Calculated properties

crystal	space group	system	method	remark	result	measured
Co	Fm-3m	-	DFT (r2SCAN)	-	bulk modulus 207 GPa	bulk modulus 187 GPa (fcc)
Cd2Hg2S3Te	P3m1	-	PET-OMat-S (machine-learned potential)	-	shear modulus (Hill average) 14.02 GPa; Young's modulus (Hill average) 38.06 GPa; elastic constant C11 62.21 GPa; elastic constant C12 36.30 GPa; elastic constant C13 30.90 GPa; elastic constant C33 81.11 GPa	-
LuZn3PAs2	P-6m2	uniaxially strained by -1% along [0001]	PET-OMAD-S (machine-learned potential)	-	energy relative to the unstrained cell 1.203 meV/atom; uniaxial stress, positive in tension -1.611 GPa	-
Ti2WGe6	C222	biaxial ε_∥ = -1.5%, (001) plane	MACE-MPA-0 (machine-learned potential)	-	volume 15 Å³ per atom	-
CuAl4	I4/mmm	-	DFT-PBEsol	-	lattice constant a 2.822 Å; lattice constant c 18.78 Å; density 3.809 g/cm³; mean distance to the nearest neighbour 2.684 Å	-
Cd3SeTe2	I-4m2	at a pressure of 3 GPa	DFT-PBEsol	-	lattice constant a 4.426 Å; lattice constant c 18.57 Å; density 6.129 g/cm³; mean distance to the nearest neighbour 2.681 Å; shortest distance from Te to its first shell of neighbours 2.744 Å; longest distance from Te to its first shell of neighbours 2.745 Å	-
W2Mn3Si	P63/mmc	-1.2% uniaxial strain along [0001]	MACE-MPA-0 (machine-learned potential)	-	energy relative to the unstrained cell 1.459 meV/atom; uniaxial stress, positive in tension -3.141 GPa	-
VPtTe4	P2/m	at a pressure of 6 GPa	rev-vdW-DF2	-	density of states within about 0.2 eV of the Fermi level 0.551 states/eV per atom; spin polarisation near the Fermi level 38.89 %; largest spin moment on one atom 1.472 μB	-
Al4PN3	P-43m	-	DFT-PBEsol	-	calculated band gap 0.0 eV	-
ScVSi2	Pmn21	biaxial ε_∥ = +2%, (001) plane	DFT (LDA)	-	energy relative to the unstrained cell 10.72 meV/atom; mean in-plane stress, positive in tension 5.638 GPa	-
W2Se3Te	P3m1	uniaxially strained by +2.4% along [1-100]	rev-vdW-DF2	-	mean transverse strain -0.430 %	-
HfZr5Au2Ag	Fmm2	-	MACE-MPA-0 (machine-learned potential)	-	volume 21 Å³ per atom	-
berlinite aluminum phosphate	-	biaxial ε_∥ = -2%, (0001) plane	DFT-PBE	doubtful	hole mass (harmonic mean over directions) 4.139 m_e	-
NbW2Mo3	C2/m	under biaxial strain of +1.6% in the (001) plane, other dimensions fixed	DFT (LDA)	-	density of states within about 0.2 eV of the Fermi level 0.496 states/eV per atom; mean in-plane stress, positive in tension 10.01 GPa	-
Hg2SSe	P-4m2	+1% uniaxial strain along [001], other dimensions held	DFT-PBE	-	calculated band gap 0.0 eV	-
wurtzite AlAs	P63mc	-	HSE03	-	calculated band gap 2.2 eV	AlAs (cubic, F-43m): band gap 2.16 eV (indirect)
Gd2PtB10	Pbam	-	PBE+U	-	formation energy -0.5 eV per atom	-
SnAsF	P3m1	-	PBE+D3(BJ)	-	formation energy -0.7 eV per atom	-
beta-K2Hg3Ge2S8	-	applied [001]–[010] shear of +1.12%	PET-MAD-S 1.6 (machine-learned potential)	-	energy relative to the unstrained cell 0.087 meV/atom; shear stress 0.108 GPa	-
gallium selenide (GaSe)	-	isolated sheet	DFT-PBE	-	calculated smallest direct gap 1.875 eV	-
LiBaLaTeO6	F-43m	at a pressure of 16 GPa	DFT-PBEsol	-	electron effective mass 1.26 electron masses	-
HfNbS4	-	isolated sheet, uniaxially strained by +2.4% along a shortest lattice vector	DFT-PBEsol	-	work function 5.5 eV	-
Ti3CuAl2	P2/m	+4.5% shear strain between [001] and [010]	DFT (LDA)	-	density of states within about 0.4 eV of the Fermi level 0.928 states/eV per atom; energy relative to the unstrained cell 6.204 meV/atom; shear stress 3.016 GPa	-
MoNb7N8	P2/m	-	PET-OMat-S (machine-learned potential)	-	bulk modulus 281 GPa	-
MgZnO2	P3m1	-	SevenNet-0 (machine-learned potential)	-	energy relative to the Cm structure -2.97 meV/atom	-
BaCaSb4	Pm	+1.6% biaxial strain in the (001) plane	DFT-PBEsol	-	volume 31 Å³ per atom	-
AuO2F6	P-1	-	r2SCAN+D3(BJ)	-	longest distance from Au to its first shell of neighbours 1.920 Å	-
Nb3V2N5	Amm2	biaxial ε_∥ = -1%, (100) plane	DFT-PBEsol	-	lattice constant a 2.781 Å; lattice constant b 14.13 Å; lattice constant c 4.890 Å; density 7.788 g/cm³; mean distance to the nearest neighbour 2.122 Å; shortest distance from Nb to its first shell of neighbours 2.166 Å	-
GeSi7C8	P3m1	-	PET-OMAD-S (machine-learned potential)	-	volume 11 Å³ per atom	-
SiO2	Fddd	-	DFT-PBEsol	-	calculated smallest direct gap 5.637 eV	SiO2 (P42/mnm): optical gap 8.75 eV (single crystal, 290 K, optical absorption threshold)
WC-type NbN	P-6m2	-	SCAN	-	density of states within about 0.2 eV of the Fermi level 0.087 states/eV per atom	-
Zn2STe	P-4m2	-0.75% biaxial strain in the (110) plane	rev-vdW-DF2	-	volume 24 Å³ per atom	-